Simulation summary

formula, space group, system, measured, method, remark, result
CoPtNi2N, P4/mmm, -, -, PBEsol+SOC, not the ground state, "density of states within about 0.4 eV of the Fermi level 1.380 states/eV per atom; largest spin moment on one atom 1.209 μB; largest orbital moment on one atom, in size 0.057 μB"
lead(IV) oxide, #62, -, PbO2 (P42/mnm): volume 13.88 Å³/atom (diffraction), SevenNet-l3i5 (machine-learned potential), -, volume 14.0 Å³/atom
Zr4C3P, #221, -, -, LAK, -, density of states within about 0.4 eV of the Fermi level 0.205 states/eV per atom
ScGa3Al2N6, P-4m2, -, -, PET-OMAD-S (machine-learned potential), -, lowest optical phonon at the zone centre (negative if imaginary) 93.51 cm⁻¹; mean lattice thermal conductivity at 300 K 67.67 W/(m K); lattice thermal conductivity across the c axis at 300 K 84.28 W/(m K); lattice thermal conductivity along the c axis at 300 K 34.44 W/(m K); mean lattice thermal conductivity at 300 K with a single isotope of each element 71.28 W/(m K)
Cd2BeSSe2, #156, -, -, LAK, -, hole mass (harmonic mean over directions) 0.425 m_e
TaNb2Co2Mo, #65, on the lattice of TaNb2W2Mo, -, DFT-PBEsol, -, lowest optical phonon at the zone centre (negative if imaginary) 39.30 cm⁻¹
Fr2WOCl5, #107, +1% biaxial strain in the (001) plane, -, SG4, "doubtful: the average over energy may be far from the value at the Fermi level itself, and can even change the other way", density of states within about 0.2 eV of the Fermi level 0.522 states/eV per atom
TaRu3, #139, -, -, DFT-HSE06, -, calculated band gap 0.00 eV
Sr2Ir2SnSi, #99, -, -, MACE-MPA-0 (machine-learned potential), -, highest zone-centre vibration of the computed cell 295.4 cm⁻¹
AcCuSO6, #149, -, -, DFT-HSE06, -, largest spin moment on one atom 1.045 μB
Hf3Zr, Pmm2, on the lattice of Sc3Zr, -, DFT-PBEsol, -, electron-phonon coupling constant λ 0.480; electrons' mean free path at 300 K 4.024 nm
AlSbAs2, #8, -, -, DFT-r2SCAN, without LO-TO splitting, top optical phonon 306 cm-1
ordered Mg1.5Zn0.5Ag, #123, -, -, DFT-PBEsol, -, "Drude plasma energy (mean over directions) 7.697 eV; Drude plasma energy (in the basal plane) 7.879 eV; Drude plasma energy (along c) 7.319 eV; resistivity times mean free path, ρλ (mean over directions) 10.39 10⁻¹⁶ Ω m²; resistivity times mean free path, ρλ (in the basal plane) 9.921 10⁻¹⁶ Ω m²; resistivity times mean free path, ρλ (along c) 11.47 10⁻¹⁶ Ω m²"
TiNbN2, #51, -, -, DFT-HSE06, -, energy of formation -1.48 eV/atom
Zn6S5Te, #156, -, -, EV93, -, hole mass (harmonic mean over directions) 0.347 m_e
ordered MgS0.25Te0.75, #38, -, -, DFT-PBEsol, -, energy of formation -0.93 eV/atom
BaPb3Se4, #65, -, -, DFT (LDA), -, calculated band gap 0.74 eV
monostrontium ruthenate, #140, -1% biaxial strain in the (110) plane, "unstrained SrRuO3 (perovskite, Pnma): ordered moment 1.4 μB (for Ru, neutron diffraction)", WC, -, density of states within about 0.2 eV of the Fermi level 0.553 states/eV per atom; spin polarisation near the Fermi level -13.71 %; largest spin moment on one atom 0.968 μB
La2Br4ICl, #38, +1.2% shear strain between [010] and [100], -, M05, -, calculated smallest direct gap 4.350 eV
TiNbAu, P4/nmm, -, -, optB86b-vdW, -, volume 17.1 Å³/atom
chalcopyrite copper aluminum telluride, -, -1.6% biaxial strain in the (001) plane, "unstrained CuAlTe2 (chalcopyrite, I-42d): band gap 2.06 eV (300 K)", TASK, -, calculated smallest direct gap 2.493 eV
Ta4SiC2Sb, #187, -, -, SevenNet-l3i5 (machine-learned potential), -, energy of formation -0.47 eV/atom
SrSb2O4, #12, -, -, r2SCAN+D3(BJ), -, volume 18.1 Å³/atom
SrV2PdS8, #147, -, -, DFT-r2SCAN, without LO-TO splitting, top optical phonon 531 cm-1
YbNi2Si2, #139, -, -, DFT-r2SCAN, -, volume 14.7 Å³/atom
NaAuS2, #47, -, -, DFT-r2SCAN, -, density 5.181 g/cm³; mean distance to the nearest neighbour 2.550 Å; lattice constant a 3.440 Å; lattice constant b 4.062 Å; lattice constant c 6.516 Å; mean distance from the Na site to its 14 nearest neighbours 3.377 Å
Ba2SrSc, #216, -, -, AM05+SOC, -, volume 44.6 Å³/atom
Pd2AgGa, I4/mmm, -, -, DFT-HSE06, -, calculated band gap 0.00 eV
TiMoSi2, #25, -, -, DFT-PBEsol, -, energy of formation -0.47 eV/atom
Pb3Sn3SeS5, #8, +1.5% biaxial strain in the (100) plane, -, r2SCANh, -, calculated band gap 1.07 eV
AlNbO4, Pnc2, -, -, DFT-HSE06, -, calculated band gap 4.78 eV
KRhF6, #148, at 5 GPa, -, PBEsol+DMFT, -, largest lasting moment of a d shell in the paramagnet 1.663 μB; largest instantaneous moment of a d shell 2.026 μB